Computed values

Crystal; Space group; Method; Bulk modulus [GPa]; measured
Pb2HfO4; R-3m; r²SCAN+U; 29; -
Tl2GeO3; Cmce, #64; DFT (r2SCAN); 18; -
K5LaBi4Te10; C2/m, #12; r²SCAN+rVV10; 30; -
Y3BiO6; P-1, #2; DFT (r2SCAN); 67; -
NbOI3; C2, #5; r²SCAN+rVV10; 17; -
Sc2RuGe2; C2/m, #12; DFT (r2SCAN); 118; -
Mg25SnSe27; Imm2, #44; r²SCAN+rVV10; 65; -
cubic BaFeO3; -; r²SCAN+U; 149; bulk modulus = 120 GPa (powder X-ray diffraction in a diamond-anvil cell to 50 GPa)
AlOCl; Pmmn, #59; r²SCAN+rVV10; 54; -
Ba2Bi; I4/mmm, #139; r²SCAN+rVV10; 24; -
TlNdP2S7; P21/c, #14; r²SCAN+rVV10; 30; -
Ti4Au4C3; R-3m; DFT (r2SCAN); 180; -
Mg2Cd5Zn2S9; C2, #5; r²SCAN+rVV10; 66; -
CsNi3Ge2Si2; R-3m, #166; r²SCAN+rVV10; 41; -
Na4AgAsSe; Imma, #74; DFT (r2SCAN); 30; -
Sr8Ca7CrO16; P-1, #2; DFT (r2SCAN); 100; -